First-principles data

## M-yttrium tantalate in #15, Sc-for-Ta substitution, 1 in 4
GW (G0W0@r2SCAN) results
calculated widest band gap in the vicinity of the Fermi level: 4.128 eV
calculated energy of the lowest unoccupied state relative to the highest occupied state: 1.436 eV
experiment: undoped YTaO4 (C2/c): band gap 5.0 eV (transmittance)

## trigonal Br6KNaTe in #149
TASK results
calculated widest band gap in the vicinity of the Fermi level: 3.316 eV
calculated energy of the lowest unoccupied state relative to the highest occupied state: 3.316 eV

## trigonal ordered WSe1.5Te0.5 in #156, neutral Se antisite on the Te site (site 1 of 2), 36-atom cell
GW (G0W0@r2SCAN) results
calculated widest band gap in the vicinity of the Fermi level: 1.057 eV
calculated energy of the lowest unoccupied state relative to the highest occupied state: 1.057 eV

## monoclinic Ge5NiPt4Ti5 in #8, neutral Ni antisite on the Ge site (site 1 of 5), 45-atom cell
HSE06 results
calculated widest band gap in the vicinity of the Fermi level: 0.731 eV
calculated energy of the lowest unoccupied state relative to the highest occupied state: 0.000 eV

## delafossite copper gallium oxide, Au-for-Ga substitution, 14.3% Au
HSE06 results
calculated widest band gap in the vicinity of the Fermi level: 1.749 eV
calculated energy of the lowest unoccupied state relative to the highest occupied state: 1.749 eV
M_tot per cell: 2 μB
max. atomic spin moment m_s: 0.919 μB
experiment: undoped CuGaO2 (R-3m): band gap 2.55 eV (powder, optical absorption)

## tetragonal CdMgTe4Zn2 in #82, Ag-for-Zn substitution (site 1 of 2), 1 in 8
HSE06 results
calculated widest band gap in the vicinity of the Fermi level: 2.033 eV
calculated energy of the lowest unoccupied state relative to the highest occupied state: 0.000 eV

## beta-MgMoO4 in C2/m, Mn substituting for Mo (site 2 of 2), 1 in 4
HSE06 results
remark: doubtful
calculated widest band gap in the vicinity of the Fermi level: 2.151 eV
experiment: undoped MgMoO4 (C2/m): band gap 4.97 eV (single crystal, optical absorption edge)

## YTaN2O in Pmc21, neutral Y vacancy, 40-atom cell
LDA results
remark: doubtful: the moment doesn't fit the electron count, so bands are partly filled on this k-mesh
calculated widest band gap in the vicinity of the Fermi level: 2.049 eV
calculated energy of the lowest unoccupied state relative to the highest occupied state: 0.000 eV
experiment: undoped YTaN2O (alloy, Pnma): band gap 2.1 eV (diffuse reflectance)

## monoclinic AsBe2Ge2P3 in #5
v2-sregTM results
calculated widest band gap in the vicinity of the Fermi level: 0.962 eV
calculated energy of the lowest unoccupied state relative to the highest occupied state: 0.962 eV

## chalcopyrite cadmium silicon phosphide
N12 results
calculated widest band gap in the vicinity of the Fermi level: 1.566 eV
calculated energy of the lowest unoccupied state relative to the highest occupied state: 1.566 eV
experiment: band gap 2.15 eV (chalcopyrite)

## Cs2LiPO4 in Cmc21, neutral H interstitial, 32-atom cell
r2SCAN+rVV10 results
remark: doubtful: the cell's symmetry or starting geometry may have kept it from a lower structure
calculated widest band gap in the vicinity of the Fermi level: 4.571 eV
calculated energy of the lowest unoccupied state relative to the highest occupied state: 0.376 eV

## KRhTe2 in R3m, Mn substituting for Rh, 1 in 7
MS0 results
calculated widest band gap in the vicinity of the Fermi level: 0.550 eV
calculated energy of the lowest unoccupied state relative to the highest occupied state: 0.000 eV

## half-Heusler GePtTi in #216
WC results
calculated widest band gap in the vicinity of the Fermi level: 0.876 eV
calculated energy of the lowest unoccupied state relative to the highest occupied state: 0.876 eV

## monoclinic Cd6S2SeTe3 in #8, neutral Se antisite on the S site (site 2 of 2), 36-atom cell
GW (G0W0@PBEsol) results
calculated widest band gap in the vicinity of the Fermi level: 0.873 eV
calculated energy of the lowest unoccupied state relative to the highest occupied state: 0.873 eV

## monoclinic Al5As6In in #5
r2SCAN+SOC results
calculated widest band gap in the vicinity of the Fermi level: 1.715 eV
calculated energy of the lowest unoccupied state relative to the highest occupied state: 1.715 eV

## tetragonal Br6PoRb2 in #87
CAM-B3LYP results
calculated widest band gap in the vicinity of the Fermi level: 6.146 eV
calculated energy of the lowest unoccupied state relative to the highest occupied state: 6.146 eV

## monoclinic Al2AsInP2 in #8
HSE06 results
calculated widest band gap in the vicinity of the Fermi level: 2.192 eV
calculated energy of the lowest unoccupied state relative to the highest occupied state: 2.192 eV

## As2Se3 in C2/m
LDA results
calculated widest band gap in the vicinity of the Fermi level: 0.482 eV
calculated energy of the lowest unoccupied state relative to the highest occupied state: 0.482 eV
experiment: As2Se3 (P21/c): band gap 1.99 eV (an indirect gap, at 10 K, by electroabsorption, on a single crystal)

## orthorhombic Al2As3In2P in #25, Ge-for-P substitution, 1 in 4
PBEsol results
calculated widest band gap in the vicinity of the Fermi level: 0.726 eV
calculated energy of the lowest unoccupied state relative to the highest occupied state: 0.000 eV

## monoclinic Pb3SeSn2Te4 in #8, As-for-Te substitution (site 2 of 4), 1 in 12
HSE06 results
calculated widest band gap in the vicinity of the Fermi level: 0.455 eV
calculated energy of the lowest unoccupied state relative to the highest occupied state: 0.000 eV

## orthorhombic CaO4Tl2 in #63
TPSSh results
calculated widest band gap in the vicinity of the Fermi level: 0.706 eV
calculated energy of the lowest unoccupied state relative to the highest occupied state: 0.706 eV

## orthorhombic aluminum tetraoxycarbide in #36
GW (G0W0@HSE06) results
calculated widest band gap in the vicinity of the Fermi level: 6.340 eV
calculated energy of the lowest unoccupied state relative to the highest occupied state: 6.340 eV

## CsBeBr3 in R3m, neutral Cu interstitial, 35-atom cell
HSE06 results
calculated widest band gap in the vicinity of the Fermi level: 2.667 eV
calculated energy of the lowest unoccupied state relative to the highest occupied state: 1.464 eV
M_tot per cell: 1 μB
max. atomic spin moment m_s: 0.172 μB

## m-lanthanum niobate, S-for-O substitution (site 2 of 2), 1 in 16
GW (G0W0@HSE06) results
calculated widest band gap in the vicinity of the Fermi level: 4.866 eV
calculated energy of the lowest unoccupied state relative to the highest occupied state: 4.866 eV
experiment: undoped LaNbO4 (monoclinic fergusonite, C2/c): band gap 4.35 eV (powder, UV-vis diffuse reflectance)